formula & space group & system & functional & remark & result & measured \\
\hline
Si & I4/mmm & started as I4/mmm & DFT (PBE) & - & volume 15 Å³ per atom & Si (Fd-3m): volume 20.02 Å³/atom (300 K, diffraction) \\
Mg$_3$Sb & Pm-3m & - & rSCAN & doubtful & mean Fermi velocity 8.745 10⁵ m/s & - \\
rock-salt yttrium bismuthide & - & - & DFT (PBE) & - & density 7.797 g/cm³; mean distance to the nearest neighbour 3.166 Å; lattice constant a 6.331 Å; mean distance from the Bi site to its 6 nearest neighbours 3.166 Å & a = 6.256 Å (NaCl type) \\
hexagonal close-packed rhodium & - & +0.5% uniaxial strain parallel to [0001] & GFN1-xTB (tight binding) & - & volume 14 Å³ per atom & unstrained Rh (Fm-3m): volume 13.75 Å³/atom (diffraction) \\
La$_2$TiFeO$_6$ & R-3 & - & MS2 & - & largest spin moment on one atom 0.089 μB & - \\
Ta$_3$NbC$_4$ & C2/m & - & revTPSS & - & density of states within about 0.2 eV of the Fermi level 0.336 states/eV per atom & - \\
barium titanate & Pm-3m & constrained to the PbTiO$_3$ lattice & DFT (r2SCAN) & - & shear modulus (Hill average) 139.9 GPa; Young's modulus (Hill average) 348.7 GPa; elastic constant C11 404.1 GPa; elastic constant C12 141.6 GPa; elastic constant C44 145.9 GPa & unstrained BaTiO3 (P4mm): shear modulus 38 GPa (ceramic, 298 K, about 99% dense, ultrasonic); unstrained BaTiO3 (cubic, Pm-3m): Young's modulus 120 GPa (ceramic, above Tc), C11 214 GPa, C12 140 GPa, C44 119 GPa \\
LaYSc$_2$O$_6$ & R32 & - & DFT (r2SCAN) & doubtful: it includes the strain energy of another functional's geometry & formation energy -3.8 eV per atom & - \\
Li2AgSb & Cmcm & +0.8% biaxial strain in the (001) plane & HSE06@PBE & - & theoretical smallest direct gap 0.620 eV & - \\
Bi2S3 & - & sheet, +1.2% biaxial strain in its plane & SevenNet-0 (machine-learned potential) & - & energy relative to the unstrained cell 1.873 meV/atom; mean in-plane stress, positive in tension 0.858 N/m & - \\
In$_2$GaP$_3$ & P3m1 & constrained to the In$_2$GaAs$_3$ lattice & PET-MAD-S 1.6 (machine-learned potential) & - & bulk modulus 44 GPa & - \\
CdPbSSe & R3m & - & DFT (PBE) & - & formation energy -0.5 eV per atom & - \\